Calculated properties

Mo3Ir [Pm-3n, no. 223]
functional: WC
N(E) within ~0.2 eV of EF: 1.199 states/eV per atom

Mg2PdH4 [I4/mmm, no. 139]
functional: RPA@r2SCAN
E_f: -0.22 eV atom⁻¹

TiAg2 [P6/mmm, no. 191]
functional: PBEsol+DMFT
largest lasting magnetic moment of any d shell in the paramagnetic regime: 0.361 μB
max. d-shell μ_inst: 1.732 μB
mass enhancement m*/m: 1.296

HgCN2 [P21/c], -1.2% uniaxial strain along [001]
functional: r2SCAN+rVV10
cell volume per atom: 14.9 Å^3/atom
expt.: unstrained HgCN2 (P21/c): volume 15.25 Å³/atom (diffraction)

Ge4Si3C [Pm]
functional: HSE12
N(E) within ~0.2 eV of EF: 0.037 states/eV per atom

Sc3InN4 [Pm-3m, no. 221], at 5 GPa
functional: optB86b-vdW
cell volume per atom: 11.5 Å^3/atom

AgIrS2 [P-3m1, no. 164]
functional: HSE06
E_f: -0.34 eV atom⁻¹

CsLiZnO2 [I-4m2, no. 119]
functional: GGA-PBEsol
static dielectric constant κ: 15.0